* ZrMo$_{5}$N$_{6}$ (C2/m, No. 12): DFT-PBE ΔH$_{f}$ -0.61 eV per atom
* Y$_{2}$Ga$_{3}$N$_{5}$ (R-3m, No. 166): MACE-MPA-0 (machine-learned potential) ΔH$_{f}$ -0.60 eV per atom
* SiSe$_{2}$ (P6$_{3}$/mmc, No. 194): r²SCAN+D3(BJ) (remark: doubtful: it relaxed to a cell whose proportions differ from the given one's by over 8%) ΔH$_{f}$ 0.04 eV per atom; vs expt.: SiSe2 (Ibam): formation enthalpy = -180 kJ/mol (298 K, thermochemical tables)
* Ti$_{6}$MgAlC$_{2}$ (P4/mmm, No. 123): DFT-r2SCAN ΔH$_{f}$ -0.57 eV per atom